{"compound": "Zn(HSO4)2", "space_group": "P2_1/c", "method": "r²SCAN", "highest lattice vibrational frequency [cm⁻¹]": 3272, "highest zone-center longitudinal optical phonon frequency [cm⁻¹]": 3272, "average phonon wavenumber [cm⁻¹]": 683, "Debye temperature Θ_D based on the mean phonon frequency ⟨ω⟩ [K]": 1310, "largest phonon DOS gap [cm⁻¹]": 1815, "zero-point energy [meV per atom]": 127.0}
{"compound": "Sr3Cr2O6", "space_group": "I4/mmm", "method": "r2SCAN+U", "remark": "may be too low, without LO-TO splitting", "highest lattice vibrational frequency [cm⁻¹]": 688}
{"compound": "CaPtIn2", "space_group": "Cmcm", "method": "r²SCAN", "highest lattice vibrational frequency [cm⁻¹]": 204, "average phonon wavenumber [cm⁻¹]": 118, "Debye temperature Θ_D based on the mean phonon frequency ⟨ω⟩ [K]": 226, "largest phonon DOS gap [cm⁻¹]": 0, "zero-point energy [meV per atom]": 21.9, "specific heat at constant volume at 298 K [J g⁻¹ K⁻¹]": 0.208}
{"compound": "SrFe2(P2O7)2", "space_group": "P-1", "method": "r2SCAN+U", "highest lattice vibrational frequency [cm⁻¹]": 1264, "highest zone-center longitudinal optical phonon frequency [cm⁻¹]": 1261, "average phonon wavenumber [cm⁻¹]": 498, "Debye temperature Θ_D based on the mean phonon frequency ⟨ω⟩ [K]": 956, "largest phonon DOS gap [cm⁻¹]": 167, "zero-point energy [meV per atom]": 92.7}
{"compound": "Na4Al3Ge3O12Cl sodalite", "method": "r²SCAN", "highest lattice vibrational frequency [cm⁻¹]": 949, "average phonon wavenumber [cm⁻¹]": 394, "Debye temperature Θ_D based on the mean phonon frequency ⟨ω⟩ [K]": 757, "largest phonon DOS gap [cm⁻¹]": 144, "zero-point energy [meV per atom]": 73.3, "specific heat at constant volume at 298 K [J g⁻¹ K⁻¹]": 0.676}
{"compound": "CsAs4O6I", "space_group": "P6/mmm", "method": "r2SCAN+rVV10", "highest lattice vibrational frequency [cm⁻¹]": 780, "average phonon wavenumber [cm⁻¹]": 306, "Debye temperature Θ_D based on the mean phonon frequency ⟨ω⟩ [K]": 587, "largest phonon DOS gap [cm⁻¹]": 193, "zero-point energy [meV per atom]": 56.9, "specific heat at constant volume at 298 K [J g⁻¹ K⁻¹]": 0.365}
{"compound": "YAlTe2", "space_group": "Pm", "method": "r2SCAN+rVV10", "remark": "may be too low, without LO-TO splitting", "highest lattice vibrational frequency [cm⁻¹]": 311}
{"compound": "CaMgGeO4", "space_group": "Pnma", "method": "r²SCAN", "highest lattice vibrational frequency [cm⁻¹]": 834, "highest zone-center longitudinal optical phonon frequency [cm⁻¹]": 834, "average phonon wavenumber [cm⁻¹]": 379, "Debye temperature Θ_D based on the mean phonon frequency ⟨ω⟩ [K]": 728, "largest phonon DOS gap [cm⁻¹]": 100, "zero-point energy [meV per atom]": 70.6}
{"compound": "BaNiF5", "space_group": "P212121", "method": "r2SCAN+U", "highest lattice vibrational frequency [cm⁻¹]": 650, "highest zone-center longitudinal optical phonon frequency [cm⁻¹]": 650, "average phonon wavenumber [cm⁻¹]": 272, "Debye temperature Θ_D based on the mean phonon frequency ⟨ω⟩ [K]": 521, "largest phonon DOS gap [cm⁻¹]": 76, "zero-point energy [meV per atom]": 50.5}
{"compound": "orthorhombic perovskite NaOsO3", "experiment": "Debye temperature 462 K (from the low-temperature heat capacity, on a compressed powder)", "method": "r²SCAN", "highest lattice vibrational frequency [cm⁻¹]": 810, "average phonon wavenumber [cm⁻¹]": 343, "Debye temperature Θ_D based on the mean phonon frequency ⟨ω⟩ [K]": 658, "largest phonon DOS gap [cm⁻¹]": 135, "zero-point energy [meV per atom]": 63.8, "specific heat at constant volume at 298 K [J g⁻¹ K⁻¹]": 0.374}
{"compound": "InSbSe4", "space_group": "P2/m", "method": "r2SCAN+rVV10", "remark": "may be too low, without LO-TO splitting", "highest lattice vibrational frequency [cm⁻¹]": 252}
{"compound": "Al(OH)2I·2H2O", "space_group": "C2/c", "method": "r2SCAN+rVV10", "highest lattice vibrational frequency [cm⁻¹]": 3748, "highest zone-center longitudinal optical phonon frequency [cm⁻¹]": 3748, "average phonon wavenumber [cm⁻¹]": 1004, "Debye temperature Θ_D based on the mean phonon frequency ⟨ω⟩ [K]": 1925, "largest phonon DOS gap [cm⁻¹]": 1746, "zero-point energy [meV per atom]": 186.6}